Simulation summary

- Zn5Se2Te3 in I-4m2, -3% uniaxial strain along [001]: PET-OMat-S+D3(BJ) (machine-learned potential) mean atomic volume 25.7 Å^3/atom
- Fe4CoNi3 in P4mm, tetragonal: PET-OMat-S (machine-learned potential) mean atomic volume 11.3 Å^3/atom
- Ba2ZrSnO6 in P4/mmm, tetragonal: DFT (PBE) mean atomic volume 15.2 Å^3/atom
- CoPt2Ni in I-4m2: EAM (force field) mean atomic volume 12.8 Å^3/atom
- wurtzite lithium chloride: DFT (PBE) mean atomic volume 20.9 Å^3/atom; vs experimental value: LiCl (Fm-3m): volume = 17.00 Å³/atom (diffraction)
- Na9Ga4 in Cmcm, -4.5% biaxial strain in the (001) plane: PET-OMat-S (machine-learned potential) mean atomic volume 25.0 Å^3/atom
- NbWTi2O8 in P2/m: DFT (PBE) mean atomic volume 11.2 Å^3/atom
- CoAuIn2Al2 in R-3m, rhombohedral: DFT (PBE) mean atomic volume 20.0 Å^3/atom
- K2SnTe3 in Cmce, orthorhombic: PBE+D3 mean atomic volume 36.7 Å^3/atom; vs experimental value: volume = 36.01 Å³/atom (170 K, diffraction)
- aluminum nitride, uniaxially strained by -1% along [11-20]: MEAM (force field) mean atomic volume 10.4 Å^3/atom; vs experimental value: unstrained AlN (P63mc): volume = 10.43 Å³/atom (diffraction)
- LaPdCdCu in F-43m, cubic: DFT (PBEsol) mean atomic volume 20.1 Å^3/atom
- ordered CdS0.5Se0.5 in R-3m, rhombohedral: PET-MAD-S 1.6 (machine-learned potential) mean atomic volume 21.5 Å^3/atom
- ordered W0.5Mo0.5O3 in Amm2, orthorhombic, uniaxially strained by -1.5% along [010]: DFT (r2SCAN) mean atomic volume 14.0 Å^3/atom
- Mn2Ag4GaSi in R-3m, rhombohedral: SevenNet-l3i5 (machine-learned potential) mean atomic volume 16.6 Å^3/atom
- Mg2ZnO3 in P3m1, trigonal, under biaxial strain of +1.6% in the (0001) plane: DFT (LDA) mean atomic volume 11.5 Å^3/atom
- Al2B2N3Sb in Amm2, orthorhombic: DFT (PBE) mean atomic volume 14.6 Å^3/atom